DFT results

* Ag<sub>3</sub>SiF<sub>7</sub> (Cm, no. 8): DD-RSH-CAM (remark: doubtful) computed widest gap near the Fermi level 5.621 eV
* Pb6S5Se (Pmmm): r²SCAN computed widest gap near the Fermi level 0.647 eV, computed gap between filled and empty levels 0.647 eV
* LiO (P42/mnm), neutral Li vacancy, 32-atom cell: r²SCAN computed widest gap near the Fermi level 3.467 eV, computed gap between filled and empty levels 0.087 eV [observed: undoped LiO (P63/mmc): optical gap = 3.0 eV (powder, 295 K, UV/Vis diffuse reflectance)]
* squaric acid (C<sub>2</sub>HO<sub>2</sub>), Br<sub>O</sub> (site 4 of 4), 1-in-16 replacement: rev-vdW-DF2 computed widest gap near the Fermi level 2.031 eV, computed gap between filled and empty levels 0.498 eV
* HfZr<sub>2</sub>TiO<sub>8</sub> (hafnium zirconium titanium oxide) (C2/m, no. 12), Ti<sub>Zr</sub><sup>0</sup>, supercell size: 36 atoms: HSE computed widest gap near the Fermi level 4.222 eV, computed gap between filled and empty levels 4.222 eV
* BeCd<sub>4</sub>Te<sub>5</sub> (beryllium cadmium telluride) (Cm, no. 8), Se<sub>Te</sub> (next to 1 Be), 1-in-15 replacement: DD-r²SCANH+SOC computed widest gap near the Fermi level 1.831 eV, computed gap between filled and empty levels 1.831 eV
* Na2LaO6I (R-3), F substituting for O, 1 in 18: HSE computed widest gap near the Fermi level 1.757 eV, computed gap between filled and empty levels 1.757 eV, net spin moment of the cell 1 μB, largest spin moment on one atom 0.166 μB
* Ga8AsSb7 (Amm2): HSE computed widest gap near the Fermi level 0.705 eV, computed gap between filled and empty levels 0.705 eV